Calculated properties

According to r2SCAN, Ti2GeO2 (space group Immm) has a volume of 12.5 Å3/atom.
According to r2SCANh, MgAl2Se4 (space group Pm, monoclinic) has a volume of 25.6 Å3/atom.
At the r2SCAN level, BaGa2MoS6 (space group P2_1, monoclinic) shows a volume of 25.4 Å3/atom.
According to r2SCAN, YMnCoSi2 (space group I-4m2) has a volume of 15.4 Å3/atom.
According to r2SCAN, NiTi2NbN5 (space group Cmcm) has a volume of 9.7 Å3/atom.
According to r2SCAN, HfZr3Re6Zn2 (space group P3m1) has a volume of 17.1 Å3/atom.
According to r2SCAN, Bi2O3 (space group Pnma, orthorhombic) (treated as non-magnetic) has a volume of 18.4 Å3/atom. When Bi2O3 (P-421c) is measured, the volume is 16.91 Å³/atom (diffraction).
At the r2SCAN level, Ba3GaTiN4 (space group P-1, triclinic) shows a volume of 18.6 Å3/atom.
At the r2SCAN+rVV10 level, TlAgHgTe2 (space group Pmc21) shows a volume of 29.9 Å3/atom.
At the r2SCAN level, Li2CoN (space group P-3m1, trigonal) shows a volume of 10.8 Å3/atom.
According to r2SCAN, Hf2GeO6 (space group P-1) has a volume of 10.6 Å3/atom.
At the r2SCAN+rVV10 level, WZn3As4 (space group P3m1) shows a volume of 19.6 Å3/atom.